DFT results

| compound | space group | system | theory | result | experiment |
|---|---|---|---|---|---|
| trigonal PbLaSbO₆ | P312 | at 5 GPa | GW (G0W0 from HSE06) | theoretical Eg (direct) 4.698 eV | - |
| h-BN-type magnesia | - | under biaxial strain of +0.75% in the (112̄0) plane | DFT-PBEsol | E(ε) − E(0) 0.705 meV atom⁻¹; direction-averaged in-plane stress σip (positive for tension) 1.389 GPa | - |
| Mg2PbSiPAs3 | P1 | - | DFT-PBEsol | theoretical E_gap 0.6 eV | - |
| trigonal ordered Mg₀.₅Hg₀.₅Te | P3m1 | at 2 GPa | SG4 | atomic volume 32 Å³ per atom | - |
| Fe2Ga | I4/mcm | - | DFT-HSE06 | near-Fermi-level density of states (DOS, window half-width ≈ 0.2 eV) 0.286 states/eV per atom; degree of spin polarisation around EF -11.40 %; maximum local spin moment 3.158 μ_B | - |
| CsAuClF2 | C2/m | - | MGGAC | theoretical E_gap 1.8 eV | - |
| monoclinic Cd₂BaRb₂O₄ | C2/m | - | DFT-PBEsol | ΔEf -1.5 eV per atom | - |
| M'-gadolinium tantalate | - | under biaxial strain of -2% in the (001) plane | DFT-r2SCAN | atomic volume 12 Å³ per atom | unstrained GdTaO4 (P2/c): volume 12.61 Å³/atom (diffraction) |
| tetragonal AlAgAu₂ | P4/mmm | lattice parameters set to Au₂AgZn values | DFT-HSE06 | near-Fermi-level density of states (DOS, window half-width ≈ 0.2 eV) 0.218 states/eV per atom; average vF 12.33 10⁵ m/s | - |
| rhombohedral Hg₃BeTeS₃ | R3m | - | r2SCAN+SOC | mixing energy relative to BeHg₃Te₄ and BeHg₃S₄ in the P4̄3m structure 20.79 meV atom⁻¹ | - |
| GaAl2N3 | Imm2 | at 9 GPa | DFT (LDA) | theoretical Eg (direct) 3.403 eV | GaAl2N3 (alloy, P63mc): band gap 4.87 eV (film, optical transmittance and reflectance) |
| cubic IrPbNaH₆ | F4̄3m | - | vdW-DF-cx | Poisson's ratio (Hill) 0.320; speed of sound (longitudinal, polycrystalline) 3.066 km/s; speed of sound (shear waves, polycrystal) 1.579 km/s; θD from elastic constants 234.0 K | - |
| orthorhombic IrCoGe₂ | Pmn2₁ | -2% [010] uniaxial strain | DFT-r2SCAN | near-Fermi-level density of states (DOS, window half-width ≈ 0.2 eV) 0.695 states/eV per atom; E(ε) − E(0) 3.201 meV atom⁻¹; uniaxial stress σ (positive in tension) -3.608 GPa | - |
| tetragonal Nb₂TiSi₂ | P4/mbm | - | DFT-PBEsol | atomic volume 15 Å³ per atom | - |
| rhombohedral MgGeSe₃ | R3̄ | - | DFT-PBEsol | lowest Γ-point phonon frequency excluding acoustic modes (imaginary reported as negative) 69.51 cm^-1 | - |
| Zr2ZnAl | Pmmm | - | DFT (LDA) | near-Fermi-level density of states (DOS, window half-width ≈ 0.2 eV) 0.672 states/eV per atom; average vF 3.762 10⁵ m/s | - |
| Ga2Al3Sb5 | I-4m2 | - | DFT-HSE06 | theoretical Eg (direct) 1.286 eV | - |
| TiVCu2Ge4 | P4mm | - | DFT-r2SCAN | near-Fermi-level density of states (DOS, window half-width ≈ 0.2 eV) 0.277 states/eV per atom | - |
| MgZn2S2Te | Imm2 | -2.4% uniaxial strain along [100], other dimensions held | DD-r2SCANH | theoretical Eg (direct) 2.647 eV | - |
| orthorhombic ordered Mg₀.₂Cd₀.₈Se₀.₂Te₀.₈ | Imm2 | - | HISS | theoretical Eg (direct) 2.030 eV; hole effective mass (harmonic mean over directions) 0.310 m_e | - |
| tetragonal Zn₃HfAg₂ | P4/mmm | - | DFT-HSE06 | near-Fermi-level density of states (DOS, window half-width ≈ 0.2 eV) 0.331 states/eV per atom | - |
| anti-ThCr2Si2-type BiLa₂O₂ | - | sheared by +1.12% between the [001] and [100] axes | DFT (LDA) | near-Fermi-level density of states (DOS, window half-width ≈ 0.2 eV) 0.156 states/eV per atom; E(ε) − E(0) 0.246 meV atom⁻¹; τ_shear 0.313 GPa | - |
| tetragonal Al₆Cu₂RuFe₃ | I4mm | - | PET-OMat-S (machine-learned potential) | ΔEf -0.4 eV per atom | - |
| tetragonal NiRu₂Hf₃ | P4/mmm | - | DFT-r2SCAN | near-Fermi-level density of states (DOS, window half-width ≈ 0.2 eV) 0.645 states/eV per atom; Drude ħω_p (rms average over x, y and z) 4.608 eV; bare in-plane plasma frequency ωp,ab 4.343 eV; ωp ∥ c 5.098 eV; ρ × λ (directional average) 10.97 10⁻¹⁶ Ω m²; in-plane ρ0 × λ (⊥ c) 13.02 10⁻¹⁶ Ω m² | - |